compound & space group & case & method & result & observed \\
\hline
Fe$_{2}$PtMnNi$_{4}$ & P4/mmm, No. 123 & - & MACE-MPA-0 (machine-learned potential) & lowest zone-center optical phonon frequency (negative if imaginary) 119.0 cm⁻¹ & - \\
SnHg2STe2 & P3m1 & - & r²SCAN & lowest zone-center optical phonon frequency (negative if imaginary) 22.39 cm⁻¹ & - \\
GdVO3 & Pm-3m & on the lattice of PrVO3 & v2-sregTM & DOS within ~0.2 eV of E$_{F}$ 1.046 states/eV per atom; spin polarization near the Fermi level 0.81 % & - \\
Zn$_{4}$SbP$_{3}$Br$_{4}$ & Cm, No. 8 & - & GAM & electron effective mass m* 0.29 m_0 & - \\
TaN & P$\bar{6}$2m, No. 189 & - & TPSS & volume 11 Å³ per atom & volume 11.34 Å³/atom (diffraction) \\
LaZnGeI & R$\bar{3}$m, No. 166 & - & rev-vdW-DF2 & reciprocal of the direction-averaged inverse hole effective mass 0.421 m_0 & - \\
Sr$_{2}$Ti$_{3}$O$_{8}$ & C2/m, No. 12 & - & PBEsol & median energy of optical excitations 6.720 eV; reciprocal of the direction-averaged inverse hole effective mass 2.105 m_0 & - \\
ScNb$_{2}$Al$_{4}$ & I4/mmm, No. 139 & in the unit cell of LuNb$_{2}$Al$_{4}$ & HSE06 & calculated band gap 0.0 eV & - \\